Computed values

* Bi12NbO20 in I23: r²SCAN+rVV10 net magnetic moment 0.00 μB/atom
* LuTe3 (lutetium telluride) in P21/c: r²SCAN+rVV10 net magnetic moment 0.00 μB/atom
* Li4MgO3 in Imm2: hybrid DFT (HSE06) net magnetic moment 0.00 μB/atom
* Sr7Cu16MgO24 (strontium copper magnesium oxide) in P1: r²SCAN+U net magnetic moment 0.00 μB/atom
* Cu4ScIn3Si4S16 in P-4: DFT (r2SCAN) net magnetic moment 0.00 μB/atom
* AgBi5Ta4O18 in Cm: hybrid DFT (HSE06) net magnetic moment 0.00 μB/atom
* Hg2Ru2O7 (mercury ruthenium oxide) in Fd-3m: DFT (r2SCAN) net magnetic moment 0.00 μB/atom
* Ba2SrTi3O9 in P-1: hybrid DFT (HSE06) net magnetic moment 0.00 μB/atom
* Zn3(OH)2Se2 in Fdd2: r²SCAN+rVV10 net magnetic moment 0.00 μB/atom
* intermetallic FeNi3 in Pmmn: DFT (r2SCAN) net magnetic moment 1.28 μB/atom; vs experimental value: FeNi3 (Pm-3m): saturation moment per atom 1.183 μB (magnetic induction)
* PbZn3S4 (lead zinc sulfide) in I-42m: r²SCAN+rVV10 net magnetic moment 0.00 μB/atom
* Mg2CdS3 (magnesium cadmium sulfide) in Cmc21: hybrid DFT (HSE06) net magnetic moment 0.00 μB/atom
* intermetallic La5Ni2Pd2In in P2/m: DFT (r2SCAN) net magnetic moment 0.00 μB/atom
* InBO2 in R-3: DFT (r2SCAN) net magnetic moment 0.00 μB/atom
* intermetallic RbIn31 in I4/mmm: DFT-PBEsol net magnetic moment 0.00 μB/atom
* K2Ti4O9 (potassium titanium oxide) in P-3c1: DFT (r2SCAN) net magnetic moment 0.00 μB/atom
* Ba2N (barium nitride) in P-3m1: r²SCAN+rVV10 net magnetic moment 0.00 μB/atom
* KBa2PCl2 in P63/mmc: r²SCAN+rVV10 net magnetic moment 0.00 μB/atom
* intermetallic TiPd8 in I4/mmm: DFT (r2SCAN) net magnetic moment 0.00 μB/atom
* GeSb4Te4 in P-3m1: r²SCAN+rVV10 net magnetic moment 0.00 μB/atom
* TlBa2F7 (thallium barium fluoride) in R-3: SCAN net magnetic moment 0.00 μB/atom
* MgBeTe2 (magnesium beryllium telluride) in I-42d: r²SCAN+rVV10 net magnetic moment 0.00 μB/atom
* CrNb4V2SiO20 in P-4: DFT (r2SCAN) net magnetic moment 0.00 μB/atom
* Cs2GaReN4 in I-4: r²SCAN+rVV10 net magnetic moment 0.00 μB/atom
* KFe10GaGe2As2 in Pm: DFT (r2SCAN) net magnetic moment 1.66 μB/atom
* Cs2KYH6 (cesium potassium yttrium hydride) in P4/mmm: DFT (r2SCAN) net magnetic moment 0.00 μB/atom
* Rb2SrF4 (rubidium strontium fluoride) in Pbam: r²SCAN+rVV10 net magnetic moment 0.00 μB/atom
* Y2Hf2O7 pyrochlore: hybrid DFT (HSE06) net magnetic moment 0.00 μB/atom
* In2Te2Se in Imm2: r²SCAN+rVV10 net magnetic moment 0.00 μB/atom
* Cr3Ru2InGe (chromium ruthenium indium germanide) in P4/nmm: DFT (r2SCAN) (remark: the magnetic order is undecided) net magnetic moment 0.00 μB/atom
* Ga2AlSe2S2 in R-3m: r²SCAN+rVV10 net magnetic moment 0.00 μB/atom
* ThV2Si2N in P4/mmm: DFT (r2SCAN) net magnetic moment 0.00 μB/atom